Simulation summary

PBE+D3(BJ) predicts that Sn$_{2}$TiSe$_{6}$ in R$\bar{3}$ ((0001) biaxial strain, ε = -1.5%) has a volume of 23.6 Å³/atom. PBE gives tetragonal SrZrO3 in I4/mcm a volume of 14.1 Å³/atom. When SrZrO3 (Pnma) is measured, the volume is 13.79 Å³/atom (diffraction). r2SCAN gives Mg$_{2}$GeSiN$_{4}$ in Pc (under 10 GPa) a volume of 10.6 Å³/atom. RPBE gives anti-CdCl2-type Cs2O in R-3m (-2.25% biaxial strain in the (0001) plane) (remark: doubtful: it relaxed to a cell whose proportions differ from the given one's by over 8%) a volume of 45.4 Å³/atom. Experimentally, unstrained Cs2O (R-3m) has a volume of 33.10 Å³/atom (diffraction). PBEsol predicts that Sn$_{2}$Pb$_{2}$S$_{3}$Se in Cm has a volume of 25.2 Å³/atom. PBE+D3(BJ) gives InS in C2/m a volume of 23.0 Å³/atom. Experimentally, InS (Pnnm) has a volume of 23.29 Å³/atom (diffraction). MACE-MPA-0 (machine-learned potential) gives Au$_{3}$AlTh$_{2}$ in P$\bar{6}$m2 a volume of 23.1 Å³/atom. PET-OMAD-S (machine-learned potential) gives YInN2 in P3m1 a volume of 16.6 Å³/atom. LDA gives SnGe in P6$_{3}$mc a volume of 27.7 Å³/atom. CHGNet 0.3.0 (machine-learned potential) predicts that rutile HfO$_{2}$ has a volume of 12.7 Å³/atom. When HfO2 (P21/c) is measured, the volume is 11.53 Å³/atom (diffraction). PBEsol gives Cs4HfTiCl12 in R-3m (at 2 GPa) a volume of 26.7 Å³/atom. PBE predicts that C$_{2}$Si in P3m1 has a volume of 9.0 Å³/atom. MACE-MPA-0 (machine-learned potential) predicts that Ir$_{4}$SiGe in P$\bar{6}$m2 has a volume of 14.2 Å³/atom. PBEsol gives tetragonal TiBaO$_{3}$ in P4mm a volume of 12.7 Å³/atom. Experiment gives TiBaO3 (P4mm) a volume of 12.85 Å³/atom (diffraction). PBE gives ScYSi$_{2}$O$_{7}$ in C2 ((001) biaxial strain, ε = -1%) a volume of 12.4 Å³/atom. PBE+D4 gives Cd$_{3}$Mg$_{3}$Sb$_{4}$ in P$\bar{4}$2m a volume of 29.5 Å³/atom.